Within PBE, Cs-I is found to have a density of states within about 0.2 eV of the Fermi level of 1.280 states/eV per atom, a mean Fermi velocity of 5.456 10⁵ m/s, a shear modulus (Hill average) of 0.62 GPa, a Young's modulus (Hill average) of 1.68 GPa, an elastic constant C11 of 2.18 GPa and an elastic constant C12 of 1.84 GPa. As measured, it has a shear modulus of 0.66 GPa (bcc), a Young's modulus of 1.7 GPa, a C11 of 2.5 GPa (bcc, 298 K) and a C12 of 2.09 GPa (bcc, single crystal, 78 K).
Within PBE+D3(BJ), ZrCl₄ (P2/c, monoclinic) (under +1.2% shear between [001] and [010]) (remark: doubtful) is found to have a mean electron effective mass of 3.06 electron masses.
Within LDA, Sr₃CdIrO₆ (R3̄c, rhombohedral) (biaxially strained by +0.8% in the (0001) plane) is found to have a largest spin moment on one atom of 0.321 μB, an energy relative to the unstrained cell of 1.181 meV/atom and a mean in-plane stress, positive in tension of 1.764 GPa.
ZrSSe (P3m1, trigonal) was studied in PBE+D3(BJ), where its volume equals 23 Å³ per atom.
Within LDA, MgGeN₂ (R3̄m, rhombohedral) (remark: doubtful: it includes the strain energy of another functional's geometry) is found to have a formation energy of -0.7 eV per atom.
Within MACE-MPA-0 (machine-learned potential), CsCl-type ScPd is found to have a bulk modulus of 99 GPa.
Zn₃S₂Se (P3m1, trigonal) was studied in LDA, where its calculated band gap equals 1.2 eV.
PtSi₅C₅Sn (P3m1, trigonal) was studied in SevenNet-l3i5 (machine-learned potential) (remark: without LO-TO splitting), where its highest zone-center phonon frequency equals 825 cm⁻¹.
Within PBEsol, YHfCo₁₁ (Imm2, orthorhombic) is found to have a longest distance from Y to its first shell of neighbours of 3.215 Å.
Within PBE, spinel CuRh₂S₄ is found to have a formation energy of -0.4 eV per atom.
ordered Hf₀.₅Zr₀.₅O₂ (Pc, monoclinic) (biaxially strained by -1.5% in the (001) plane) was studied in PET-MAD-S 1.6 (machine-learned potential), where its volume equals 11 Å³ per atom.
Within PBEsol, ordered Cd₀.₅Zn₀.₅Ga₂O₄ (F4̄3m, cubic) is found to have a lattice constant a of 8.503 Å, a density of 6.317 g/cm³, a mean distance to the nearest neighbour of 2.005 Å, a shortest distance from Ga to its first shell of neighbours of 1.985 Å and a longest distance from Ga to its first shell of neighbours of 2.031 Å.
TaWS3Se (P3m1) was studied in PBE+D3(BJ), where its formation energy equals -1.0 eV per atom.
Within r2SCAN, VZrTi₂Si₈ (Amm2, orthorhombic) is found to have a density of 4.412 g/cm³, a mean distance to the nearest neighbour of 2.493 Å, a lattice constant a of 7.139 Å, a lattice constant b of 3.546 Å, a lattice constant c of 13.76 Å and a mean distance from the V site to its 10 nearest neighbours of 2.673 Å.
Within HSE06, ordered Cd₀.₅Zn₀.₅Se₀.₅Te₀.₅ (P3m1, trigonal) (biaxially strained by +1.5% in the (112̄0) plane) is found to have a calculated smallest direct gap of 1.387 eV.
Within LAK, PdAuAg₆ (P4/mmm, tetragonal) is found to have a density of states within about 0.2 eV of the Fermi level of 0.231 states/eV per atom.
rocksalt KBr (at p = 2 GPa) was studied in HSE06, where its calculated smallest direct gap equals 5.735 eV. In the lab, KBr (Fm-3m) at ambient pressure shows a band gap of 7.4 eV.
Co₂RhNi (Cmmm, orthorhombic) was studied in PBEsol, where its net magnetic moment equals 1.1 μB per atom.
Within PET-MAD-S 1.6 (machine-learned potential), ordered ZnS₀.₅Se₀.₅ (Ima2, orthorhombic) is found to have an energy relative to the R3m order of -1.458 meV/atom.
Within optB88-vdW, InBSb2 (R3m) is found to have a density of states within about 0.2 eV of the Fermi level of 0.193 states/eV per atom, a shear modulus (Hill average) of 21.81 GPa, a Young's modulus (Hill average) of 56.84 GPa, an elastic constant C11 of 68.14 GPa, an elastic constant C12 of 33.09 GPa and an elastic constant C13 of 32.44 GPa.
LaIr₃ (R3̄m, rhombohedral) (biaxially strained by +0.8% in the (0001) plane) was studied in PET-MAD-S 1.6 (machine-learned potential), where its volume equals 19 Å³ per atom.
Within LDA, Cu₂ScGaO₄ (P3̄m1, trigonal) is found to have a formation energy of -2.1 eV per atom.
Within PBE, ordered CdSe₀.₇₅S₀.₂₅ (P4̄3m, cubic) is found to have a calculated smallest direct gap of 0.594 eV.
ordered InP₀.₇₅As₀.₂₅ (Cm, monoclinic) was studied in PBEsol, where its calculated band gap equals 0.3 eV.